First-principles data

Within mBEEF, D022 TaPd3 (space group I4/mmm) is found to have an average volume per atom of 15 Å³ per atom. When it is measured, the volume is 15.01 Å³/atom (diffraction).
WMoRuNi (space group Pmm2) was studied in PBEsol, where its N(E) within ~0.2 eV of EF equals 0.943 states/eV per atom and its ⟨vF⟩ equals 3.488 10⁵ m/s.
WSe2 (space group R-3m) was studied in LDA, where its N(E) within ~0.2 eV of EF equals 0.404 states/eV per atom.
Sc8Si (space group I4/mmm) (on the lattice of Hf8Si) was studied in PBEsol, where its bulk modulus B equals 80 GPa.
C15 Laves phase TaV2 was studied in SCAN (remark: doubtful: it includes the strain energy of another functional's geometry), where its enthalpy of formation equals -0.1 eV atom⁻¹.
Within GAM, Ba2MnP2O8 (space group C2/m) (+1.6% biaxial strain in the (001) plane, other dimensions held) is found to have a total magnetic moment per atom of 0.4 μB per atom.
Within HSE06, chalcopyrite silver indium diselenide is found to have a computed energy gap of 1.0 eV. Experiment gives it a band gap of 1.25 eV (chalcopyrite).
Within PBEsol, Ca2V3O8 (space group C2/m) (-1.5% biaxial strain in the (001) plane) is found to have a total magnetic moment per atom of 0.2 μB per atom.
Within HSE06+D3, ordered In0.75Ga0.25Se (space group R3m) (+2% biaxial strain in the (0001) plane, other dimensions held) is found to have a computed energy gap of 0.9 eV.
Within HSE06, La6PAs5 (space group C2/m) (remark: doubtful: the gap is so narrow that the bands may be crossed or inverted) is found to have a computed Eg (direct) of 0.521 eV.
Within HSE06, a sheet of ordered SnSe0.75Te0.25 (+2.25% biaxial strain in its plane) is found to have a computed Eg (direct) of 1.640 eV and a hole eff. mass (directional harmonic avg.) of 0.267 mₑ.
Ru3Co4Sn2 (space group P-3m1) was studied in HSE06 (remark: not the ground state; doubtful: this method may have relaxed the cell to another structure than the given one), where its average volume per atom equals 15 Å³ per atom.
Within MACE-MPA-0 (machine-learned potential), PtNi2Ga (space group I-4m2) (at 5 GPa) is found to have an average volume per atom of 12 Å³ per atom.
MnBSn (space group P21/m) was studied in HSE06 (remark: doubtful), where its computed Eg (direct) equals 0.899 eV.
Within PBEsol, CdCoF5 (space group Immm) (spins alternating (110) planes) is found to have a maximum local spin moment of 3.028 μ_B and a ΔE vs. the FM-initialized calculation of -91.65 meV per Co atom.
Within MACE-MPA-0 (machine-learned potential), V3Mn4Ge (space group R-3m) is found to have a bulk modulus B of 238 GPa.